Calculated properties

GGA-PBE predicts that orthorhombic ditungsten carbide (W₂C) (space group Pbcn, orthorhombic) (biaxial ε∥ = -0.8%, (001) plane) has a lattice parameter a of 4.712 Å, a lattice constant b of 6.053 Å, a lattice parameter c of 5.266 Å, a crystal density of 16.79 g/cm3, an average nearest-neighbor distance of 2.109 Å and a minimum distance from C to its nearest neighbors of 2.109 Å. In the lab, W2C (Pbcn) shows a = 4.719, b = 6.017, c = 5.181 Å (single crystal, single-crystal X-ray diffraction, on the paper's own axes). In the lab, unstrained W2C (phase not stated) shows a density of 17.2 g/cm³ (298 K).
rVV10 predicts that rhombohedral ZnIn₂P₂I₂ (space group R3m, rhombohedral) has a lattice parameter a of 4.166 Å, a lattice parameter c of 86.74 Å, a crystal density of 4.668 g/cm3 and an average nearest-neighbor distance of 2.688 Å.
PBE+D3(BJ) predicts that trigonal aluminum telluride (Al₂Te₃) (space group P3̄m1, trigonal) (+1.2% strain applied along the [112̄0] axis) has a lattice parameter a of 3.982 Å, a lattice parameter c of 9.647 Å, a crystal density of 5.434 g/cm3, an average nearest-neighbor distance of 2.736 Å, a minimum distance from Al to its nearest neighbors of 2.686 Å and a longest Al–neighbour distance in the first coordination sphere of 2.967 Å. In experiments on unstrained Al2Te3 (phase not stated), the density is 4.5 g/cm³ (300 K).
PBE+U gives monoclinic Li₄V₃Cr₅O₁₆ (space group Cm, monoclinic) a lattice parameter a of 10.11 Å, a lattice constant b of 5.940 Å, a lattice parameter c of 9.555 Å and a β (conventional cell) of 91.00 °.
GGA-PBE predicts that orthorhombic W₂MoS₉ (space group Cmmm, orthorhombic) (pressure: 3 GPa) has a lattice parameter a of 8.985 Å, a lattice constant b of 15.55 Å, a lattice parameter c of 4.622 Å, a crystal density of 3.867 g/cm3, an average nearest-neighbor distance of 2.319 Å and a minimum distance from S to its nearest neighbors of 2.311 Å.
GGA-PBE gives orthorhombic CuCo₂Ge₂ (space group Pmma, orthorhombic) (biaxial ε∥ = -1.6%, (100) plane) a lattice parameter a of 5.073 Å, a lattice constant b of 3.813 Å, a lattice parameter c of 6.571 Å, a crystal density of 8.535 g/cm3, an average nearest-neighbor distance of 2.392 Å and a minimum distance from Ge to its nearest neighbors of 2.341 Å.
GGA-PBEsol gives tetragonal Cu₂CdSiSe₄ (space group I4̄, tetragonal) (biaxial ε∥ = +2.4%, (001) plane) a lattice parameter a of 5.744 Å, a lattice parameter c of 10.88 Å, a crystal density of 5.400 g/cm3, an average nearest-neighbor distance of 2.390 Å, a minimum distance from Cd to its nearest neighbors of 2.620 Å and a longest Cd–neighbour distance in the first coordination sphere of 2.620 Å.
GGA-PBEsol predicts that a sheet of RuFeCl6 has a lattice parameter a of 6.004 Å, an average nearest-neighbor distance of 2.329 Å and an out-of-plane distance between the outermost atoms of 2.650 Å.
GGA-PBEsol predicts that AuIn4 (space group C2/m) (-1% biaxial strain in the (100) plane) has a lattice parameter a of 6.232 Å, a lattice constant b of 3.517 Å, a lattice parameter c of 10.96 Å, a crystal density of 9.234 g/cm3, an average nearest-neighbor distance of 2.906 Å and a minimum distance from Au to its nearest neighbors of 2.790 Å.
GGA-PBEsol gives tetragonal PbRu₂SnO₆ (space group P4/mmm, tetragonal) a lattice parameter a of 3.923 Å, a lattice parameter c of 7.841 Å, a crystal density of 8.589 g/cm3 and an average nearest-neighbor distance of 2.118 Å.
GGA-PBEsol gives rhombohedral Co₂PF (space group R3̄m, rhombohedral) a lattice parameter a of 2.681 Å, a lattice parameter c of 19.48 Å, a crystal density of 6.896 g/cm3 and an average nearest-neighbor distance of 2.216 Å.
PBE+U gives cubic Gd₃Fe₃Pb₄ (space group I4̄3d, cubic) a lattice parameter a of 9.934 Å.
GGA-PBEsol predicts that monoclinic ordered AlP₀.₂₅As₀.₅Sb₀.₂₅ (space group Pm, monoclinic) has a lattice parameter a of 5.731 Å, a lattice constant b of 4.065 Å, a lattice parameter c of 8.140 Å, a crystal density of 3.595 g/cm3, an average nearest-neighbor distance of 2.448 Å and a β (conventional cell) of 90.02 °.
GGA-PBEsol predicts that trigonal InGaAlP₃ (space group P3m1, trigonal) (biaxial ε∥ = +1%, (0001) plane) has a lattice parameter a of 3.991 Å, a lattice parameter c of 9.672 Å, a crystal density of 3.788 g/cm3, an average nearest-neighbor distance of 2.392 Å, a minimum distance from Ga to its nearest neighbors of 2.367 Å and a longest Ga–neighbour distance in the first coordination sphere of 2.419 Å.
PBE+D3(BJ) gives monoclinic ordered NbW₀.₅Mo₀.₅S₄ (space group Cm, monoclinic) (biaxial ε∥ = -1.2%, (100) plane) a lattice parameter a of 11.91 Å, a lattice constant b of 3.193 Å, a lattice parameter c of 11.09 Å, a crystal density of 5.757 g/cm3, an average nearest-neighbor distance of 2.410 Å and a minimum distance from Mo to its nearest neighbors of 2.402 Å.
GGA-PBEsol predicts that tetragonal zirconia (ZrO₂) (space group P4₂/nmc, tetragonal) (+1.2% strain applied along the [110] axis) has a lattice parameter a of 3.603 Å, a lattice parameter c of 5.168 Å, a crystal density of 6.101 g/cm3, an average nearest-neighbor distance of 2.081 Å, a minimum distance from Zr to its nearest neighbors of 2.081 Å and a longest Zr–neighbour distance in the first coordination sphere of 2.081 Å. When unstrained ZrO2 (P42/nmc) is measured, a = 3.599, c = 5.159 Å (powder X-ray diffraction). When unstrained ZrO2 (tetragonal, P42/nmc) is measured, the density is 6.1 g/cm³ (theoretical density).